Simulation summary

TiSnO3 [I4/m, No. 87]; r²SCAN; magnetic moment: 0.00 Bohr magnetons per atom
Nb7HTe2 [Imm2]; r2SCAN+rVV10; theoretical bandgap energy: 0.00 eV
Cu2Be13Te14 [Pm, No. 6], (011) surface; r2SCAN+rVV10; surface energy: 0.60 J m-2
Ba2PbInO6 [C2/m, No. 12]; r2SCAN+rVV10 (remark: the magnetic order is undecided); magnetic moment: 0.10 Bohr magnetons per atom
Ba2Pt2Ag [Immm, No. 71]; r²SCAN; volume per atom: 26.3 Å³ per atom
NaBiFeTaO6 [R3]; r2SCAN+U, with HSE06's ε∞; static k value: 32.3
HfZrCu [Fmmm, No. 69]; r²SCAN; volume per atom: 18.7 Å³ per atom
FeAsO4 [Cmmm, No. 65]; r2SCAN+U; volume per atom: 9.9 Å³ per atom [experiment: FeAsO4 (P21/c): volume = 12.36 Å³/atom (diffraction)]
Gd2N [P-3m1, No. 164]; r²SCAN; volume per atom: 22.5 Å³ per atom
MgNiO2 [Fd-3m, No. 227]; r2SCAN+U; volumetric mass density: 5.18 g/cm3; formation energy ΔE_cp relative to the most competing phases: 17 meV atom⁻¹
Ag2MgTe2 [P-3m1, No. 164]; DD-r2SCANH with spin-orbit coupling; smallest vertical gap relative to the band gap E_g, both from DD-r2SCANH: 0.08 eV
Mo2O3N [P21, No. 4]; r²SCAN; volumetric mass density: 6.36 g/cm3; formation energy ΔE_cp relative to the most competing phases: 63 meV atom⁻¹; cohesive energy per atom: 5.72 eV atom⁻¹; DOS at E_F: 0.42 per eV per atom
Zn2Ga2O5 [Imm2], temperature: 300; r²SCAN; lattice thermal conductivity along the c axis at room temperature (BTE, r2SCAN): 11.94 W m-1 K-1
Mg2HgCdS4 [Pmm2, No. 25], (122) surface; r²SCAN; surface energy: 0.51 J m-2
GeSi3C4 [I-42m], temperature: 300; Boltzmann equation in PET-MAD, on a structure that the potential relaxed and DFT didn't; orientationally averaged κ_ph at room temperature from the BTE with MLIP force constants: 179.81 W m-1 K-1; lattice thermal conductivity along the most conductive direction at room temperature from the Boltzmann transport equation with a machine-learned potential: 180.71 W m-1 K-1; min. principal κ_L (300 K, BTE, MLIP): 177.99 W m-1 K-1; κ_L anisotropy (max/min) at room temperature from the phonon BTE with an ML potential: 1.02; direction-averaged LTC in the isotopically pure limit at room temperature (MLP-based phonon BTE): 225.20 W m-1 K-1; phonon ⟨Γ/ω⟩ at room temperature (MLIP, BTE): 0.19 %
LiZr2Ge2 [P4/mbm, No. 127]; r²SCAN; bulk elastic modulus: 107 GPa